Calculated properties

compound, symmetry, system, theory, volume [Å³ per atom], lab value
hcp scandium, P63/mmc, pressure: 4 GPa, PBE, 23.1, Sc (P63/mmc) at ambient pressure: volume 25.00 Å³/atom (diffraction)
zirconium nitride chloride, R-3m, pressure: 3 GPa, PET-OMat-S+D3(BJ) (machine-learned potential), 16.2, ZrNCl (R-3m) at ambient pressure: volume 17.29 Å³/atom (diffraction)
B2 PdIn, -, -, PBE, 18.1, -
GaAlN2, P4/mmm, biaxially strained by -2.4% in the (001) plane, PBEsol+D3, 8.6, -
KNaTe, P4/nmm, -, PET-OMAD-S (machine-learned potential), 34.1, KNaTe (Pnma): volume 33.78 Å³/atom (diffraction)
RuRhNiAl3, P4mm, -, PBEsol, 12.7, -
rock-salt BaS, Fm-3m, -, PET-OMAD-S (machine-learned potential), 31.9, volume 32.58 Å³/atom (diffraction)
AlBN2, P-4m2, -, PBE, 8.2, -
α-GeTe, R3m, at 0.5 GPa, MACE-MPA-0 (machine-learned potential), 28.1, GeTe (Fm-3m) at ambient pressure: volume 26.81 Å³/atom (diffraction)
Ge3Si, P3m1, biaxially strained by -1.5% in the (0001) plane, r2SCAN, 21.4, -
L10 PdPt, -, -, PBEsol, 14.7, -
hexagonal graphite (carbon), -, biaxially strained by +1% in the (0001) plane, optB88-vdW, 9.0, unstrained C (P63/mmc): volume 8.82 Å³/atom (diffraction)
inverse perovskite Sc3InN, -, -, LDA, 16.6, volume 17.60 Å³/atom (diffraction)
hcp magnesium metal, -, biaxially strained by +1.5% in the (10-10) plane, EAM (force field), 23.4, unstrained Mg (P63/mmc): volume 23.24 Å³/atom (diffraction)
indium triphosphide, R-3m, -, PBE+rVV10L, 20.3, volume 19.79 Å³/atom (diffraction)
cubic boron arsenide, -, -, PBEsol, 13.7, volume 13.63 Å³/atom (diffraction)